DFT results

crystal & symmetry & system & functional & remark & result & experimental value \\
\hline
alpha-tin & - & - & PBE & - & K$_{0}$ 36 GPa & bulk modulus = 43 GPa (diamond cubic (alpha)) \\
titanium monosilicide (TiSi) & Cmmm & ε_[010] = +2%, uniaxial & MACE-MPA-0 (machine-learned potential) & - & lowest optical phonon frequency at Γ (imaginary shown as negative) 135.8 cm^-1 & - \\
KBH8O7 & P-1 & - & PBE+D3(BJ) & doubtful & effective mass of electrons 2.70 mₑ & - \\
GeO$_{8}$Si$_{2}$Sn & P3 & - & MACE-MPA-0 (machine-learned potential) & - & atomic volume 18.4 Å³/atom & - \\
D03-ordered triiron aluminide & - & external pressure of 12 GPa & LAK & - & DOS within ~0.2 eV of E$_{F}$ 0.823 states/eV per atom; mean carrier speed at the Fermi energy 3.440 10⁵ m/s; spin polarisation in the vicinity of the Fermi level -61.40 %; maximum local spin moment 2.500 μ_B & Fe3Al (ordered bcc, Fm-3m) at ambient pressure: ordered moment = 2.14 μB (for Fe, Fe site with eight Fe neighbours) \\
C$_{3}$MoTa$_{2}$ & C2/m & ε_[001] = -1.5%, uniaxial & r2SCAN & - & atomic volume 10.8 Å³/atom & - \\
CsB2C6 & Amm2 & +0.8% uniaxial strain along [010] & PBE & - & first-shell C bond distance (max.) 1.538 Å; mean transverse strain ε$_{trans}$ -0.129 % & - \\
BiGa$_{4}$Sb$_{3}$ & P-4m2 & - & PBE0 & doubtful: the k-mesh, or the interpolation on it, may be too coarse & calculated bandgap energy 0.88 eV & - \\
CGeSi$_{6}$ & Cm & - & PBEsol & - & mean Ge-site bond distance (CN = 4) 2.406 Å & - \\
AlGaO$_{3}$ & R3m & - & PBE+D3(BJ) & - & effective mass of electrons 0.30 mₑ & - \\
Ga$_{3}$PSb$_{2}$ & Imm2 & - & GW (G0W0@PBE) & - & calculated bandgap energy 0.79 eV & - \\
In2GaAlN4 & P3m1 & - & LDA & - & hole effective mass (harmonic mean over directions) 0.291 mₑ & - \\